Simulation summary

MoPt2-type VNi2 / PBEsol+DMFT / largest persistent d-electron local moment in the paramagnet 0.227 μB / largest instantaneous d-shell magnetic moment 1.899 μB / quasiparticle mass enhancement 1/Z 1.393
zinc-blende GaN in F-43m, +3% biaxial strain in the (110) plane / Stillinger-Weber (force field) / cell volume per atom 11.9 Å³/atom [experiment: unstrained GaN (P63mc): volume = 11.52 Å³/atom (diffraction)]
MnAg2 in P4/nmm / HSE06 (remark: not the ground state) / net spin moment 1.49 Bohr magnetons per atom
Bi2 In2 O1 S5 in P1, -2.25% biaxial strain in the (010) plane, other dimensions held / r2SCAN / E_strained − E_unstrained 11.94 meV per atom / average in-plane stress (tensile positive) -3.810 GPa
Cu1 In1 Se4 Si1 in I-4 / LDA / direction-averaged hole mass m_h (harmonic mean) 0.286 m₀
Ca2CoPt3 in R-3m / PBEsol (remark: not the ground state) / lowest zone-centre optic mode frequency (negative when imaginary) 80.97 1/cm
La1 Li2 Na1 P2 in P-3m1 / sX-LDA / calculated bandgap energy 0.79 eV
Cu1 Lu1 O2 in P6_3/mmc / HSE06 / calculated bandgap energy 3.91 eV